PbCa3O4 (#12) by MACE-MPA-0 (machine-learned potential) (remark: without LO-TO splitting) => highest zone-center phonon 433 cm⁻¹
ZrPtNi2Si4 (#6), +3% shear deformation between [010] and [001] by r2SCAN meta-GGA => mean distance to the nearest neighbour 2.359 Å, shortest distance from Si to its first shell of neighbours 2.251 Å, longest distance from Si to its first shell of neighbours 2.866 Å
titanium carbide (TiC) (#156) by GW (G0W0 from PBE) => computed smallest direct gap 0.753 eV
ordered In0.75Al0.25 (#187) by DFT (PBE) => density of states within about 0.2 eV of the Fermi level 0.468 states/eV per atom
Ga2AlN3 (#156), biaxial ε∥ = +1.5%, (0001) plane by DFT (PBE) => volume 11.6 Å³ per atom
TiZr2Se6 (#148) by PET-MAD-S 1.6 (machine-learned potential) (remark: doubtful: it includes the strain energy of another functional's geometry) => formation energy -1.46 eV per atom
CoTi (#221), in the CoFe lattice by DFT (PBEsol) (remark: doubtful; without LO-TO splitting) => highest zone-center phonon 298 cm⁻¹
Ta3Mo3N4 (P4mm) by LDA (VWN) => density of states within about 0.2 eV of the Fermi level 0.338 states/eV per atom
Sr2HfTiO6 (#87) by DFT (PBEsol) (remark: doubtful) => electron effective mass 0.78 electron masses
NbNiAl2 (#119) by DFT (PBEsol) => volume 14.4 Å³ per atom
Na6NiO4 (#36) by PBE+U => magnetic moment 0.18 μB per atom
Ge6SSe5 (#12) by PW91 (remark: doubtful: the gap is so narrow that the bands may be crossed or inverted) => computed smallest direct gap 0.140 eV
NbNO (#109), biaxial ε∥ = -1.5%, (001) plane by AM05 => volume 13.0 Å³ per atom; vs measured: unstrained NbNO (P21/c): volume = 10.65 Å³/atom (diffraction)
HfPtVTe6 (#156) by DFT-LDA => density of states within about 0.2 eV of the Fermi level 0.514 states/eV per atom, spin polarisation near the Fermi level 50.95 %, largest spin moment on one atom 1.462 μB
ordered Si0.5Sn0.5 (#221), at 2 GPa by LAK => density of states within about 0.2 eV of the Fermi level 0.483 states/eV per atom, mean Fermi velocity 15.69 10⁵ m/s, enthalpy relative to the I-4m2 structure 223.8 meV/atom
CuAu-I ordered InGaAs2 (P-4m2), +1.5% uniaxial strain along [110] by PET-MAD-S 1.6 (machine-learned potential) => energy relative to the unstrained cell 1.130 meV/atom, uniaxial stress, positive in tension 0.915 GPa